DFT results

- rhombohedral ordered Ge0.7Si0.3 (R3m), +1.5% [0001] uniaxial strain: Tersoff (force field) mean atomic volume 22.0 Å^3/atom
- trigonal TiS2 (P-3m1), ε_biax = +3% in the (0001) plane: GFN1-xTB (tight binding) (remark: doubtful: it relaxed to a cell whose proportions differ from the given one's by over 8%) mean atomic volume 18.0 Å^3/atom; vs expt.: unstrained TiS2 (P-3m1): volume = 18.96 Å³/atom (diffraction)
- HfZr2NbN4 (Cmmm): PET-OMAD-S (machine-learned potential) mean atomic volume 11.4 Å^3/atom
- monoclinic ordered AlP0.25Sb0.75 (Cm): PET-OMAD-S (machine-learned potential) mean atomic volume 26.7 Å^3/atom
- HfTaC2 (P-4m2), +2% biaxial strain in the (100) plane: PET-OMat-S (machine-learned potential) mean atomic volume 15.3 Å^3/atom
- VSe2 (P-3m1): PBE+D3(BJ) (remark: not the ground state) mean atomic volume 18.8 Å^3/atom
- tetragonal BaO2 (I4/mmm), -1.5% [110] uniaxial strain: DFT (PBEsol) mean atomic volume 16.3 Å^3/atom; vs expt.: unstrained BaO2 (I4/mmm): volume = 16.33 Å³/atom (diffraction)
- Sr3Zr2TiO9 (Cmmm): MACE-MPA-0 (machine-learned potential) mean atomic volume 14.0 Å^3/atom